First-principles data

According to r²SCAN, hcp Pd [P63/mmc] (-1% biaxial strain in the (10-10) plane) has a density of states within about 0.2 eV of the Fermi level of 2.247 states/eV per atom, an energy relative to the unstrained cell of 1.677 meV/atom and a mean in-plane stress, positive in tension of -1.670 GPa.
At the PBE+D3(BJ) level, Al₃GaO₆ [Cm, No. 8] (-4.5% biaxial strain in the (010) plane) shows a mean electron mass of 0.38 m_e.
At the PET-MAD-S 1.6 (machine-learned potential) level, C [Fd-3m] (+3.6% biaxial strain in the (001) plane, other dimensions held) shows an energy relative to the unstrained cell of 47.64 meV/atom and a mean in-plane stress, positive in tension of 35.65 GPa.
At the PET-OMat-S+D3(BJ) (machine-learned potential) level, ReSSe [P1̄, No. 2] (-2% biaxial strain in the (001) plane) shows an energy relative to the unstrained cell of 13.76 meV/atom and a mean in-plane stress, positive in tension of -5.788 GPa.
At the rev-vdW-DF2 level, As₂Ge₂Te₅ [P3̄m1, No. 164] (+1.6% biaxial strain in the (0001) plane) shows a lattice constant a of 4.217 Å, a lattice constant c of 16.38 Å, a density of 6.142 g/cm³, a mean distance to the nearest neighbour of 2.935 Å, a shortest distance from As to its first shell of neighbours of 2.876 Å and a longest distance from As to its first shell of neighbours of 3.045 Å. When unstrained As2Ge2Te5 (trigonal, P-3m1) is measured, a = 4.084, c = 17.01 Å and the density is 6.3 g/cm³ (X-ray density).
According to r2SCAN+D3(BJ), GaB5N4P2 [Amm2] has a volume of 12.1 Å³/atom.
According to PBE, TaCo2Al [P4/mmm] has a density of states within about 0.2 eV of the Fermi level of 0.740 states/eV per atom, a mean Fermi velocity of 3.573 10⁵ m/s, a shear modulus (Hill average) of 93.05 GPa, a Young's modulus (Hill average) of 241.7 GPa, an elastic constant C11 of 309.8 GPa and an elastic constant C12 of 142.5 GPa.
At the PBE level, Mn₃NZn [Pm3̄m, No. 221] (-3% biaxial strain in the (001) plane) shows a net moment of 0.72 μB/atom.
At the GFN1-xTB (tight binding) level, a sheet of WMoSe4 (+3% biaxial strain in its plane) shows a mean electron mass of 0.51 m_e.
At the HSE06@PBE level, Li₄O₆SbY [C2, No. 5] shows a theoretical smallest direct gap of 5.592 eV.
At the PET-OMAD-S+D3(BJ) (machine-learned potential) level, In3Se2S [Cm] (-1% biaxial strain in the (100) plane) shows a volume of 26.0 Å³/atom.
At the PBE level, Au₂Na [Fd3̄m, No. 227] (on the lattice of Au2Bi) shows a lowest optical phonon at the zone centre (negative if imaginary) of 56.84 cm⁻¹.
According to PBEsol, wurtzite MgSe [P63mc] (remark: without LO-TO splitting) has a top optical phonon of 289 cm-1.
At the r²SCAN level, AlCuO₁₂Sb₄ [P2/m, No. 10] (remark: doubtful) shows a density of states within about 0.4 eV of the Fermi level of 0.101 states/eV per atom and a spin polarisation near the Fermi level of -65.67 %.
According to rigid-ion Morse (force field), LiCu3Al4O8 [C2] (-1.5% biaxial strain in the (010) plane) has an energy relative to the unstrained cell of 3.802 meV/atom and a mean in-plane stress, positive in tension of -4.236 GPa.
At the PBE level, Na₂NiO₂ [I4/mmm, No. 139] shows a lowest optical phonon at the zone centre (negative if imaginary) of 112.3 cm⁻¹.
At the PET-OMAD-S (machine-learned potential) level, In3Sn [Cmmm] (-1.5% biaxial strain in the (010) plane) (remark: doubtful: it relaxed to a cell whose proportions differ from the given one's by over 8%) shows a volume of 25.8 Å³/atom.
According to PBEsol, MoPtSi [F4̄3m, No. 216] has a bulk modulus of 206 GPa.
According to revPBE, fcc aluminum (+2% uniaxial strain along [111]) has a density of states within about 0.2 eV of the Fermi level of 0.389 states/eV per atom and a mean Fermi velocity of 15.20 10⁵ m/s.
According to Stillinger-Weber (force field), HgS₂Zn [R3m, No. 160] (-2.4% biaxial strain in the (11-20) plane) has an energy relative to the unstrained cell of 11.33 meV/atom and a mean in-plane stress, positive in tension of -3.455 GPa.
According to GFN1-xTB (tight binding), Ge₉Si₂Sn [Cm, No. 8] (+4.5% uniaxial strain along [010]) has a theoretical band gap of 0.00 eV.
According to r²SCAN, CN₂NbTaV [Amm2, No. 38] (-1.5% biaxial strain in the (010) plane) has a density of states within about 0.4 eV of the Fermi level of 0.300 states/eV per atom, an energy relative to the unstrained cell of 9.548 meV/atom and a mean in-plane stress, positive in tension of -9.249 GPa.
At the PBE level, Al₅As₄GaSb₂ [P1, No. 1] (+1% biaxial strain in the (100) plane) shows a mean electron mass of 0.07 m_e.
According to PBEsol, magnesium metavanadate [C2/m, No. 12] has a volume of 13.2 Å³/atom. In experiments on it, the volume is 11.28 Å³/atom (diffraction).
According to PET-MAD-S 1.6 (machine-learned potential), Ni3C [Pnma] (+3.6% uniaxial strain along [001], other dimensions held) has an energy relative to the unstrained cell of 11.39 meV/atom and a uniaxial stress, positive in tension of 10.79 GPa.
According to PBE, Ca₂S₄Sn [Ama2, No. 40] (on the lattice of Sr2SnS4) has a theoretical band gap of 2.29 eV. Measurements on unstrained Ca2S4Sn (orthorhombic) find a band gap of 2.32 eV.
At the r²SCAN level, Al₂FMnO₄ [P3₂, No. 145] shows a net moment of 0.50 μB/atom.
At the PBEsol level, CuPt-ordered AsIn₂Sb shows an energy of formation of -0.11 eV/atom.
At the r²SCAN level, zinc-blende GeSi (at 2 GPa) shows a volume of 20.8 Å³/atom.
According to PBE+U, B₃CaCoO₇ [Cmme, No. 67] has a lattice constant a of 7.944 Å, a lattice constant b of 11.88 Å and a lattice constant c of 4.401 Å.
According to MEAM (force field), FeCo3 [Cmmm] (-2.4% biaxial strain in the (001) plane) has a volume of 11.0 Å³/atom.
At the PBE+U level, CaCo₁₁O₁₆ [P4̄m2, No. 115] shows a lattice constant a of 5.808 Å and a lattice constant c of 8.263 Å.